At the LDA level, MgPt3N3F3 [No. 6] (under biaxial strain of -3% in the (001) plane) shows a calculated electronic band gap of 0.00 eV. According to PBE, PtGe2 (platinum digermanide) [No. 139] has a ΔHf of 0.01 eV per atom. According to PBEsol, HfZrGe2O8 [No. 115] has a G_VRH of 57.66 GPa, a VRH Young's modulus of 156.6 GPa, an elastic modulus C11 of 318.9 GPa, an elastic modulus C12 of 101.7 GPa and an elastic modulus C13 of 138.9 GPa. At the PBE level, CrB-type CaSi [Cmcm] shows a DOS within ~0.2 eV of EF of 0.450 states/eV per atom. According to PBE, NiAs-type NiTe [P63/mmc] has a DOS within ~0.2 eV of EF of 0.553 states/eV per atom and a mean magnitude of the group velocity on the Fermi surface of 5.222 10⁵ m/s. Experiment gives unstrained WSe2 (P63/mmc) a highest zone-centre phonon of 310 cm⁻¹ (resonant Raman scattering). At the PBE+D3(BJ) level, 2H-tungsten diselenide (+0.8% axial strain in the [1-100] direction) (remark: without LO-TO splitting) shows a highest phonon wavenumber at q = 0 (without LO–TO splitting) of 306 cm^-1. According to r²SCAN0+D4, LaLuAl2O6 [I-42m] (-2% uniaxial strain along [110]) has a calculated minimum vertical band gap of 6.377 eV. At the r²SCAN+rVV10 level, H2SO4 (sulfuric acid) [No. 19] (remark: doubtful) shows a reciprocal of the direction-averaged inverse hole effective mass of 4.730 m_e. According to optB88-vdW, HfSSe [No. 156] (+4.5% [0001] uniaxial strain, lateral dimensions fixed) has an energy difference ΔE with respect to the unstrained lattice of 4.749 meV per atom and an axial stress under uniaxial loading (tensile positive) of 1.206 GPa. At the r²SCAN level, Cd5S3Se2 [R3m] shows a CBM effective mass of 0.13 m_e. At the LDA level, Nb2W2Mo [No. 139] shows a mean atomic volume of 16.0 A^3/atom. At the PBE level, SrCdBiF [No. 129] shows a calculated minimum vertical band gap of 0.496 eV. According to SevenNet-l3i5 (machine-learned potential), Sc2AgCuCl8 [P-4] has a ΔHf of -1.51 eV per atom. According to r²SCAN, ordered Hf0.5Zr0.5O2 [No. 166] (remark: doubtful: it includes the strain energy of another functional's geometry) has a ΔHf of -3.79 eV per atom. When SiC (P3m1) is measured, a = 3.073, c = 47.75 Å (α, 19-layer). When SiC (phase not stated) is measured, the density is 3200 kg/m³ (filament). According to PBEsol, 18H-silicon carbide has a lattice parameter a of 3.084 angstrom, a c-axis length of 45.42 angstrom, a mass density of 3.204 g cm⁻³, an avg. NN distance rNN of 1.888 angstrom and a minimum nearest-neighbour distance for Si of 1.887 angstrom. At the revPBE level, SnCdTe2 [No. 187] shows a DOS within ~0.2 eV of EF of 0.169 states/eV per atom.